Simulation summary

AlScGe in Cmcm
functional: r2SCAN
product of λ and the phonons' mean square energy in r2SCAN, with any correction for spin-orbit coupling: 190 meV²
logarithmic mean energy of the phonons that couple in r2SCAN, with any correction for spin-orbit coupling: 21.2 meV

InZnAsTe in R3m
functional: HSE06 with spin-orbit coupling
linear coefficient of the conduction edge's spin splitting in HSE06: 0.449 eV Å
overall share of the conduction edge's spins on one axis in HSE06: 50 %
excess of the least direct gap over the band gap with spin-orbit coupling in HSE06: 0.00 eV
valley splitting of the valence edge in HSE06: 0.000 meV
share of Rashba's pattern in the conduction edge's spins in HSE06: 100 %
share of Rashba's pattern in the valence edge's spins in HSE06: 0.00 %

Sr5P8 in C2/m
functional: HSE06
computed band gap: 1.87 eV

HfSiO4 in I41/amd
functional: DD-r2SCANH with spin-orbit coupling
computed band gap: 8.62 eV
experiment: HfSiO4 (amorphous): band gap = 6.0 eV

Be3Pd2Rh in P4/mmm
functional: r2SCAN
width of the hyperbolic range of photon energy: 0.00 eV
chroma C*: 2
lightness L*: 79
redness a*: 0.00
yellowness b*: 2
least plasma energy over polarisations: 5.82 eV

V3Al2O in P4132
functional: PBEsol
bulk modulus: 194 GPa

Bi2La4O9 in P1
functional: r2SCANh
net moment: 0.00 μB/atom

LaThCo4 in R3m
functional: r2SCAN
net moment: 0.00 μB/atom

Ba3SiO5 in I4/mcm
functional: r2SCAN0
volume: 16.5 Å³/atom
experiment: volume = 16.62 Å³/atom (diffraction)

V2O5H2 in C2/m
functional: HSE06
computed band gap: 2.22 eV
experiment: V2O5H2 (C2/m): optical gap = 1.2 eV (nanostructure, absorption onset from reflectance)

InSbTe3 in R3m, gap: own, wavelength: 589, thickness: 500
functional: r2SCAN with independent particles and HSEsol's gap, at long wavelengths
long-wave refractive index by independent particles: 4.99
long-wave birefringence by independent particles: 0.192

InSiS3 in R-3, temperature: 300
functional: r2SCAN+rVV10
lattice thermal conductivity in its best direction at 300 K by the Boltzmann equation in r2SCAN: 6.66 W/(m K)
mean lattice thermal conductivity with one isotope of each element at 300 K by the Boltzmann equation in r2SCAN: 5.21 W/(m K)
share of the heat-carrying phonons' scattering that is by four-phonon collisions at 300 K by the Boltzmann equation in r2SCAN: 5.7 %
free path beyond which half of the heat is carried at 300 K by the Boltzmann equation in r2SCAN: 87.4 nm
lattice thermal conductivity along a at 300 K by the Boltzmann equation in r2SCAN: 6.66 W/(m K)
lattice thermal conductivity along b at 300 K by the Boltzmann equation in r2SCAN: 6.66 W/(m K)

Tl2PtF6 in P-3m1
functional: r2SCAN
volume: 16.3 Å³/atom

HfC2N4 in Pbcn, (0 1 0) surface plane
functional: r2SCAN+rVV10
surface energy: 0.66 J/m2

Au7Pd in Fm-3m
functional: anisotropic Eliashberg theory in r2SCAN
superconducting temperature by anisotropic Eliashberg theory in r2SCAN: 0.0 K

sulvanite-type NbCu3Se4, (1 0 0) surface plane
functional: r2SCAN
surface energy: 0.46 J/m2

Cu2GeSeS2 in Imm2
functional: r2SCAN
net moment: 0.00 μB/atom

Sn3AgCa3 in C2/m
functional: r2SCAN
net moment: 0.00 μB/atom

V2Mg3O8 in C2/m
functional: r2SCAN+rVV10
net moment: 0.00 μB/atom

CaLi2GeO4 in I-42m
functional: r2SCAN+rVV10
volume: 10.7 Å³/atom
experiment: volume = 10.89 Å³/atom (diffraction)

GdCrB4 in Pbam, double counting: fixed, kelvin: 600, wavelength: 633
functional: r2SCAN+DMFT at 600 K with a fixed double counting
paramagnet's gap in DMFT's optics: 0.0 eV
reflectance at 633 nm by DMFT: 48 %
absorption coefficient at 633 nm by DMFT: 50.4 per μm
weight of the conductivity under 0.5 eV by DMFT, as a share of the bands': 158 %
solar absorptance of a metal's flat surface by DMFT: 50 %
daylight transmittance of a metal's 10 nm film by DMFT: 28 %

1T-HfTe2 in P-3m1
functional: r2SCAN+D4, from the Fermi surface
mean plasma frequency: 0.91 eV

TiLaO2N in I2_12_12_1, (1 0 1) surface plane
functional: r2SCAN
surface energy: 1.48 J/m2

orthorhombic inverse perovskite Sr3SiO
functional: r2SCAN
net moment: 0.00 μB/atom

Mg2Al2S5 in P-3m1
functional: r2SCAN
net moment: 0.00 μB/atom

HfCa6O8 in Fm-3m
functional: fully quasi-harmonic phonons in HSE06 (with r2SCAN's k-mesh correction)
mean linear thermal expansion at 300 K in the full quasi-harmonic approximation by HSE06: 12.0 10⁻⁶/K

chalcopyrite ZnSiAs2 in I-42d
functional: r2SCAN+rVV10
computed Kane energy of the transition across the least direct gap: 0.00 eV

MgMnO3 in R-3
functional: r2SCAN
bulk modulus: 184 GPa

CaAg2 in Imma, (011) surface
functional: r2SCAN
surface energy: 0.73 J/m2

ε-InAu3, (0 0 1) surface plane
functional: r2SCAN
work function: 4.88 eV

Hg2Sr5 in C2/c, (2 0 1) surface plane
functional: r2SCAN
surface energy: 0.47 J/m2

IrSb in P63/mmc
functional: r2SCAN
shear modulus: 67 GPa
Young's modulus: 178 GPa